First-principles data

| formula | space group | method | remark | formation energy from the elements [eV per atom] | observed |
|---|---|---|---|---|---|
| MgCuInTe3 | #8 | MACE-MPA-0 (machine-learned potential) | - | -0.5 | - |
| Nb3AlC | #221 | LAK | - | -0.3 | - |
| Al4N3P | #6 | DFT-LDA | - | -1.3 | - |
| Sr2HgO3 | R-3m | rev-vdW-DF2 | doubtful: it includes the strain energy of another functional's geometry | -2.2 | - |
| HfTi2GaB | #123 | AM05 | - | -0.4 | - |
| Sr3CeHg4 | #229 | GGA-PBEsol | - | -0.5 | - |
| TiAg2Zn | #139 | revTPSS | - | 0.0 | - |
| Hf2Ag | #139 | PET-OMAD-S (machine-learned potential) | - | -0.1 | - |
| In2Ga3P2Sb3 | #160 | r²SCAN | - | -0.2 | - |
| Ag2Li2SrP2 | #166 | GGA-PBEsol | - | -0.6 | - |
| Sc2SeI4 | #139 | PET-OMAD-S (machine-learned potential) | - | -0.4 | - |
| Ca2ScSe3 | Immm | GGA-PBEsol | - | -1.9 | - |
| Ba3Ca3BiSb2H3 | R32 | SevenNet-0 (machine-learned potential) | - | -0.8 | - |
| ordered GeS0.5Se1.5 | #5 | GGA-PBEsol | - | -0.3 | - |
| LaCu2Au | #123 | GGA-PBEsol | - | 0.0 | - |
| BaMn2Sb2O | #123 | GGA-PBEsol | - | -0.7 | - |
| SrMgAu2Si2 | #164 | HSE | - | -0.5 | - |
| ordered Ta0.25Nb0.75Cr2 | #115 | r2SCAN+rVV10 | doubtful: it includes the strain energy of another functional's geometry | 0.1 | - |
| Ti4C3N | #123 | vdW-DF-cx | doubtful: it includes the strain energy of another functional's geometry | -1.3 | - |
| NaYBi2O6 | #146 | GGA-PBEsol | - | -1.8 | - |
| MnCo2Ga3 | P4/mmm | HSE | doubtful | -0.1 | - |
| Sc2C | #58 | MS-B86bl | - | -0.4 | - |
| rhombohedral perovskite KNbO3 | - | r²SCAN | - | -2.8 | KNbO3 (orthorhombic perovskite, Amm2): formation enthalpy = -1336 kJ/mol (powder, 298 K, oxide melt solution calorimetry with thermochemical cycle) |
| Ta3Zr5 | #123 | HSE | doubtful: it relaxed to a cell whose proportions differ from the given one's by over 8% | 0.2 | - |